Simulation summary

* rhombohedral Hg<sub>4</sub>Zn<sub>3</sub>Se<sub>2</sub>Te<sub>5</sub> in R3m, No. 160: PBEsol (remark: without LO-TO splitting) highest-frequency Γ mode without LO–TO splitting 211 cm-1
* tetragonal ordered Mg<sub>0.25</sub>Cd<sub>0.25</sub>Hg<sub>0.5</sub>Se in I-42m, No. 121, +1.6% [100] uniaxial strain: HSE06 (remark: without LO-TO splitting) highest-frequency Γ mode without LO–TO splitting 271 cm-1
* Cu2SnCl6 in R3, +3% biaxial strain in the (0001) plane: r2SCAN+D3(BJ) (remark: without LO-TO splitting) highest-frequency Γ mode without LO–TO splitting 281 cm-1
* rhombohedral YZnAsS in R-3m, No. 166: r2SCAN+D3(BJ) (remark: without LO-TO splitting) highest-frequency Γ mode without LO–TO splitting 318 cm-1
* tetragonal Zr<sub>2</sub>N<sub>2</sub>S in I4/mmm, No. 139: WC (remark: without LO-TO splitting) highest-frequency Γ mode without LO–TO splitting 632 cm-1
* Hf2Pd3Ag in P4mm, +1% uniaxial strain along [001]: HSE06 (remark: without LO-TO splitting) highest-frequency Γ mode without LO–TO splitting 183 cm-1
* hexagonal ordered KCd<sub>0.5</sub>Hg<sub>0.5</sub>Sb in P-6m2, No. 187: PBEsol (remark: without LO-TO splitting) highest-frequency Γ mode without LO–TO splitting 166 cm-1
* NaYSeTe in I212121, -1.6% biaxial strain in the (001) plane: PBEsol (remark: doubtful: it relaxed to a cell whose proportions differ from the given one's by over 8%; without LO-TO splitting) highest-frequency Γ mode without LO–TO splitting 235 cm-1
* SrCa3O4 in Pm-3m, +2% biaxial strain in the (001) plane: r2SCAN+D3(BJ)-ATM (remark: without LO-TO splitting) highest-frequency Γ mode without LO–TO splitting 425 cm-1
* tetragonal ordered Mg<sub>0.2</sub>Cd<sub>0.8</sub>O in I-4, No. 82: PET-OMAD-S+D3(BJ) (machine-learned potential) (remark: without LO-TO splitting) highest-frequency Γ mode without LO–TO splitting 529 cm-1
* tetragonal Pt<sub>2</sub>Si, biaxial ε<sub>∥</sub> = -2.4%, (100) plane: PBEsol (remark: without LO-TO splitting) highest-frequency Γ mode without LO–TO splitting 369 cm-1
* orthorhombic GeO<sub>2</sub> in Ima2, No. 46: r2SCAN (remark: without LO-TO splitting) highest-frequency Γ mode without LO–TO splitting 1002 cm-1; vs experiment: GeO2 (rutile, P42/mnm): highest zone-centre phonon 870 cm⁻¹ (single crystal, B2g, Raman)
* InAlB2P4 in Pmm2, at 2.5 GPa: LDA (remark: without LO-TO splitting) highest-frequency Γ mode without LO–TO splitting 673 cm-1
* monoclinic Cr<sub>2</sub>GaC in C2/m, No. 12: PET-OMat-S (machine-learned potential) (remark: without LO-TO splitting) highest-frequency Γ mode without LO–TO splitting 686 cm-1
* tetragonal ordered Zn<sub>0.25</sub>Cd<sub>0.75</sub>S in I-42m, No. 121: r2SCAN (remark: without LO-TO splitting) highest-frequency Γ mode without LO–TO splitting 302 cm-1
* rhombohedral AgAlS<sub>2</sub> in R-3m, No. 166: PBEsol (remark: without LO-TO splitting) highest-frequency Γ mode without LO–TO splitting 465 cm-1
* tetragonal YbCu<sub>2</sub>Si<sub>2</sub> in I4/mmm, No. 139: PBEsol (remark: without LO-TO splitting) highest-frequency Γ mode without LO–TO splitting 434 cm-1
* tetragonal ordered Ba<sub>2</sub>Sb<sub>0.5</sub>As<sub>0.5</sub> in P4/mmm, No. 123: PET-OMat-S (machine-learned potential) (remark: without LO-TO splitting) highest-frequency Γ mode without LO–TO splitting 117 cm-1
* CsAuPbTe2 in Cmme, on the lattice of CsAuCdTe2: HSE06 (remark: without LO-TO splitting) highest-frequency Γ mode without LO–TO splitting 191 cm-1
* orthorhombic Ca<sub>3</sub>MgO<sub>4</sub> in Cmmm, No. 65, -0.8% [001] uniaxial strain: r2SCAN (remark: without LO-TO splitting) highest-frequency Γ mode without LO–TO splitting 539 cm-1
* orthorhombic CoSi in Immm, No. 71, applied [010]–[001] shear of +2.25%: MACE-MPA-0 (machine-learned potential) (remark: without LO-TO splitting) highest-frequency Γ mode without LO–TO splitting 422 cm-1; vs experiment: unstrained CoSi (P213): highest zone-centre phonon 420 cm⁻¹ (single crystal, infrared reflectivity)
* orthorhombic VPd<sub>2</sub> in Immm, No. 71, -1.6% [001] uniaxial strain: r2SCAN (remark: without LO-TO splitting) highest-frequency Γ mode without LO–TO splitting 228 cm-1
* Al4InP3Se3 in Pmm2: r2SCAN (remark: without LO-TO splitting) highest-frequency Γ mode without LO–TO splitting 458 cm-1
* orthorhombic SnSSe in I2<sub>1</sub>2<sub>1</sub>2<sub>1</sub>, No. 24: r2SCAN (remark: without LO-TO splitting) highest-frequency Γ mode without LO–TO splitting 337 cm-1
* tetragonal Pb<sub>3</sub>S<sub>2</sub>Se in P4/mmm, No. 123: PBEsol (remark: without LO-TO splitting) highest-frequency Γ mode without LO–TO splitting 208 cm-1
* TiTa2Mn3 in P4/mmm: PET-OMat-S (machine-learned potential) (remark: without LO-TO splitting) highest-frequency Γ mode without LO–TO splitting 315 cm-1
* tetragonal Al<sub>3</sub>BN<sub>2</sub>P<sub>2</sub> in P-4m2, No. 115, under 12 GPa: PBEsol (remark: without LO-TO splitting) highest-frequency Γ mode without LO–TO splitting 763 cm-1
* tetragonal AgIn<sub>3</sub>As<sub>2</sub>Te<sub>2</sub> in P-4m2, No. 115: PBEsol (remark: without LO-TO splitting) highest-frequency Γ mode without LO–TO splitting 207 cm-1
* tetragonal Bi<sub>2</sub>O<sub>2</sub>Te in I4/mmm, No. 139, biaxial ε<sub>∥</sub> = +1.6%, (110) plane: r2SCAN (remark: without LO-TO splitting) highest-frequency Γ mode without LO–TO splitting 401 cm-1
* tetragonal AgIn<sub>2</sub>PSe<sub>2</sub> in I-4m2, No. 119: PET-MAD-S 1.6 (machine-learned potential) (remark: without LO-TO splitting) highest-frequency Γ mode without LO–TO splitting 309 cm-1
* trigonal NbVW in P-3m1, No. 164: HISS (remark: doubtful: it relaxed to a cell whose proportions differ from the given one's by over 8%; without LO-TO splitting) highest-frequency Γ mode without LO–TO splitting 297 cm-1
* trigonal K<sub>2</sub>AgRhH<sub>6</sub> in P-3m1, No. 164, at the lattice parameters of Rb<sub>2</sub>AgRhH<sub>6</sub>: HSE06 (remark: without LO-TO splitting) highest-frequency Γ mode without LO–TO splitting 1854 cm-1